First-principles data

Crystal; Symmetry; experiment; Functional; Remark; Result
KIn(TeO3)2; Pnma, #62; a = 13.304, b = 5.834, c = 8.251 Å (298 K, diffraction, on the paper's own axes); HSE; -; "length of lattice vector a 13.496 Å; lattice parameter b 5.833 Å; lattice parameter c 8.480 Å"
C15 HoPt2; -; a = 7.591 Å (diffraction); optB86b-vdW; -; length of lattice vector a 7.615 Å
scheelite-type CaMoO4; I4_1/a, #88; a = 5.226, c = 11.43 Å (scheelite, 298 K, X-ray diffraction); B3LYP; -; "length of lattice vector a 5.286 Å; lattice parameter c 11.585 Å"
cubic Laves phase ZrCr2; -; a = 7.207 Å (C15 Cu2Mg type, high-temperature phase); GGA-PBEsol; -; length of lattice vector a 7.051 Å
rutile-type OsO2; -; a = 4.51, c = 3.19 Å (tetragonal); vdW-DF-cx; -; "length of lattice vector a 4.463 Å; lattice parameter c 3.200 Å"
Pb4V2O4(Se2O5)(SeO3)4; Fdd2, #43; a = 12.215, b = 25.029 Å (single crystal, 296 K, single-crystal X-ray diffraction, on the paper's own axes); PBE+D3; D3 may have made this false; "length of lattice vector a 12.390 Å; lattice parameter b 25.184 Å; lattice parameter c 13.118 Å"
hcp Re; P63/mmc; a = 2.76, c = 4.45 Å (hcp (A3), 298 K); r²SCAN+rVV10; -; "length of lattice vector a 2.752 Å; lattice parameter c 4.452 Å"
CoB; Pnma, #62; a = 5.25, b = 3.042, c = 3.956 Å (powder X-ray diffraction, on the paper's own axes); PBE+D3; -; "length of lattice vector a 5.106 Å; lattice parameter b 3.040 Å; lattice parameter c 3.888 Å"
rock-salt NaF; -; a = 4.634 Å (powder, X-ray diffraction); OFR2; -; length of lattice vector a 4.592 Å
θ-CuAl2; I4/mcm; a = 6.063, c = 4.872 Å (CuAl2 type (tI12)); HSE; -; "length of lattice vector a 6.090 Å; lattice parameter c 4.764 Å"
magnesite (MgCO3); -; a = 4.633, c = 15.016 Å (magnesite); vdW-DF-cx; -; "length of lattice vector a 4.664 Å; lattice parameter c 14.967 Å"
Na6Si3OS8; P2_1/c, #14; -; B3LYP; -; "length of lattice vector a 6.917 Å; lattice parameter b 14.534 Å; lattice parameter c 17.823 Å; lattice parameter β 110.53 deg"
sigma-phase Ta2Al; -; a = 9.828, c = 5.232 Å (Nb2Al type); revPBE; -; "length of lattice vector a 9.986 Å; lattice parameter c 5.240 Å"
BaAl4Se7; Pc, #7; -; HSE06+D3; -; "length of lattice vector a 7.554 Å; lattice parameter b 6.431 Å; lattice parameter c 14.479 Å; lattice parameter β 121.24 deg"
PbBrF; P4/nmm, #129; a = 4.188, c = 7.605 Å (tetragonal); LAK; -; "length of lattice vector a 4.261 Å; lattice parameter c 7.789 Å"
AlB2-type CrB2; P6/mmm, #191; a = 2.969 Å (hexagonal); GGA-PBE; -; "length of lattice vector a 2.955 Å; lattice parameter c 3.051 Å"